Co2HfSi2 (I4/mmm, tetragonal), uniaxial [001] strain of +2.4%, laterally clamped / PET-OMAD-S (machine-learned potential) (remark: without LO-TO splitting) / highest Γ-point phonon frequency: 491 cm⁻¹
Co3La7 (P6_3mc, hexagonal) / GGA-PBE (remark: without LO-TO splitting) / highest Γ-point phonon frequency: 133 cm⁻¹
AlNi2W (Fm-3m, cubic), external pressure of 8 GPa / GGA-PBEsol (remark: without LO-TO splitting) / highest Γ-point phonon frequency: 330 cm⁻¹
AgLiO (F-43m, cubic) / MS2 (remark: without LO-TO splitting) / highest Γ-point phonon frequency: 261 cm⁻¹
wurtzite GaAs (P63mc), +2.4% uniaxial strain along [0001] / GFN1-xTB (tight binding) (remark: without LO-TO splitting) / highest Γ-point phonon frequency: 214 cm⁻¹ [measured: GaAs (P63mc): highest zone-centre phonon = 267 cm⁻¹ (nanostructure, Raman scattering at room temperature)]
Co6Ge6Ta (P6/mmm, hexagonal) / SevenNet-0 (machine-learned potential) (remark: without LO-TO splitting) / highest Γ-point phonon frequency: 296 cm⁻¹
2H-AlN, (10-10)-plane biaxial strain: +1.6% / GGA-PBEsol (remark: without LO-TO splitting) / highest Γ-point phonon frequency: 696 cm⁻¹ [measured: AlN (F-43m): highest zone-centre phonon = 646 cm⁻¹ (film, infrared spectroscopic ellipsometry)]
Ga3PSb2 (Imm2, orthorhombic) / MACE-MPA-0 (machine-learned potential) (remark: without LO-TO splitting) / highest Γ-point phonon frequency: 337 cm⁻¹
O10Ta3V (Pm, monoclinic) / LDA (remark: without LO-TO splitting) / highest Γ-point phonon frequency: 1033 cm⁻¹
Co2Fe2Mn (Fmmm, orthorhombic) / MEAM (force field) (remark: doubtful: it relaxed to a cell whose proportions differ from the given one's by over 8%; without LO-TO splitting) / highest Γ-point phonon frequency: 282 cm⁻¹
Cd2BeSeTe2 (P3m1) / GGA-PBE (remark: without LO-TO splitting) / highest Γ-point phonon frequency: 496 cm⁻¹
CdHg4Sr2Tl (R-3m, rhombohedral) / PET-OMAD-S (machine-learned potential) (remark: without LO-TO splitting) / highest Γ-point phonon frequency: 123 cm⁻¹
MoAg (R-3m) / GGA-PBEsol (remark: without LO-TO splitting) / highest Γ-point phonon frequency: 203 cm⁻¹
AgAl4IrNi2 (P4/mmm, tetragonal) / PET-OMat-S (machine-learned potential) (remark: without LO-TO splitting) / highest Γ-point phonon frequency: 341 cm⁻¹
CsCl-type AlRu, (111)-plane biaxial strain: -1% / GGA-PBEsol (remark: without LO-TO splitting) / highest Γ-point phonon frequency: 338 cm⁻¹
Na2NbO6Ta (Amm2, orthorhombic) / SevenNet-0 (machine-learned potential) (remark: without LO-TO splitting) / highest Γ-point phonon frequency: 867 cm⁻¹